According to DFT (PBEsol), calcium carbodiimide (CaCN2) (R-3m) ([0001] axis strained uniaxially by +4.5%) (remark: without LO-TO splitting) has an ω_max(Γ) of 2033 cm⁻¹. As measured, unstrained CaCN2 (R-3m) has a highest zone-centre phonon of 2031 cm⁻¹ (powder, IR absorption).